First-principles data

Q: What does PBEsol give for the (100) surface of LiFeP (P4/nmm) (3.6 Å film) (remark: doubtful)?
A: The density of states within about 0.2 eV of the Fermi level is 1.025 states/eV per atom.

Q: What does HSE06 give for a (010)-oriented surface of herzenbergite (tin monosulfide) (t_film = 8.1 Å)?
A: The computed band gap is 1.62 eV.
In the lab, bulk SnS (herzenbergite, Pnma) shows a band gap of 1.1 eV (indirect).

Q: What does PBEsol give for NbW (Cmme)?
A: The density of states within about 0.2 eV of the Fermi level is 0.623 states/eV per atom.

Task: estimate the r²SCAN result for Ca substituting for Y in M-YTaO4 (C2/c) (1 in 4).
Answer: lattice constant a 7.041 Å, lattice constant b 10.97 Å, lattice constant c 5.066 Å, mean distance from the doped site to its 8 nearest neighbours 2.421 Å and change in volume per atom 0.733 %

Q: What does PBE+D3(BJ) give for SnMoSeS3 (Pm)?
A: The density is 5.248 g/cm³, the mean distance to the nearest neighbour is 2.504 Å, the lattice constant a is 6.102 Å, the lattice constant b is 3.469 Å, the lattice constant c is 11.84 Å and the β of the conventional cell is 100.1 °.

Task: estimate the PBE result for an Ag4GeCS6(010) slab (Cm) (t_film = 5.9 Å).
Answer: electron affinity 4.60 eV

Task: estimate the PBE result for WMoS3Se (Cm).
Answer: computed smallest direct gap 1.514 eV

Q: What does MACE-MPA-0+D3(BJ) (machine-learned potential) give for HfSi2GeO8 (P-1)?
A: The bulk modulus is 253 GPa.

Q: What does PET-MAD-S 1.6 (machine-learned potential) give for neutral V_{Zr} in rocksalt zirconium nitride (N-rich environment, 32 atoms per supercell)?
A: The formation energy is -1.04 eV.

Q: What does HSE06@PBE give for BN (P-6m2)?
A: The computed band gap is 5.63 eV.
Experiment gives BN (P-6m2) an optical gap of 6.04 eV (deep-UV cryogenic micro-photoluminescence of the exciton).

Q: What does AM05 give for Li2AuGa (F-43m)?
A: The computed band gap is 0.00 eV.

Q: What does PBE+D3 give for Sr2Cl2BrI (R3m)?
A: The computed band gap is 4.25 eV.

Task: estimate the rev-vdW-DF2 result for an AlInO3(10-10) slab (P63/mmc) (t_film = 11.4 Å).
Answer: computed smallest direct gap 1.384 eV

Q: What does PBE give for spinel iron chromium sulfide (Fd-3m)?
A: The lattice constant a is 9.895 Å.
In the lab, it shows a = 9.97 Å (spinel).

Task: estimate the PBE result for a RhCu2(001) slab (I4/mmm) (t_film = 10.9 Å).
Answer: work function 4.48 eV

Q: What does vdW-DF-C09 give for a TiBrCl(100) slab (P4/nmm) (t_film = 11.0 Å)?
A: The electron affinity is 3.64 eV.

Task: estimate the optB86b-vdW result for a 2D form of BiSbTe3 (P21/m) (N = 2 layers).
Answer: electron affinity 4.50 eV

Q: What does PET-OMAD-S (machine-learned potential) give for a ScAlN2(010) slab (C2/m) (t_film = 7.6 Å)?
A: The surface energy is 2.87 J/m².

Q: What does PBEsol give for the (010) surface of MnCoP (Pnma) (5.1 Å film)?
A: The work function is 4.67 eV.

Q: What does PBE give for a Ba2PtAuAs2(11-20) slab (P-6m2) (t_film = 8.9 Å)?
A: The work function is 3.37 eV.

Task: estimate the WC result for TaNbC (P3m1) (remark: doubtful: it includes the strain energy of another functional's geometry).
Answer: formation energy -0.61 eV per atom

Task: estimate the PBE result for Ga3PAsSb (Cm).
Answer: volume 24.6 Å³ per atom

Q: What does PBEsol give for Ta substituting for W (site 2 of 3) in W5Mo (Cmmm) (20% Ta)?
A: The density of states within about 0.4 eV of the Fermi level is 0.450 states/eV per atom.

Task: estimate the LDA result for the (11-20) surface of MgNiO2 (R-3m) (7.5 Å film).
Answer: largest spin moment on one atom 1.469 μB

Q: What does PBE give for AuGaGeTe2Se2 (C2) (remark: doubtful: the gap is so narrow that the bands may be inverted)?
A: The electron effective mass is 0.06 electron masses.

Q: What does revTPSS give for a PbSnSSe(11-20) slab (R3m) (t_film = 8.4 Å) (remark: doubtful: it includes the strain energy of another functional's geometry)?
A: The surface energy is 0.25 J/m².

Q: What does PBE give for a (001)-oriented surface of galena (lead sulfide) (Fm-3m) (t_film = 17.7 Å)?
A: The electron affinity is 3.36 eV.
As measured, PbS (Fm-3m) has an electron affinity of 4.6 eV (300 K).

Task: estimate the rev-vdW-DF2 result for Sn2BiSb3Te8 (Pm).
Answer: lattice constant a 7.609 Å, lattice constant b 4.383 Å, lattice constant c 14.10 Å, density 6.578 g/cm³, mean distance to the nearest neighbour 3.079 Å and β of the conventional cell 100.4 °

Q: What does PBEsol give for Fe_{Co} in CoNiSi4 (P4/mmm) (1 of 4 replaced)?
A: The density of states within about 0.4 eV of the Fermi level is 0.230 states/eV per atom.

Q: What does BLYP give for a C49 titanium disilicide(001) slab (Cmcm) (t_film = 5.4 Å)?
A: The density of states within about 0.2 eV of the Fermi level is 0.517 states/eV per atom.

Task: estimate the PBE result for C_{N} (3-fold site) in Sr6GaN5 (P63/mcm) (1 of 10 replaced).
Answer: substitution energy 2.88 eV

Q: What does MACE-MPA-0 (machine-learned potential) give for Sn substituting for Ga in monoclinic InGaO3 (C2/m) (1 in 6)?
A: The substitution energy is 1.58 eV.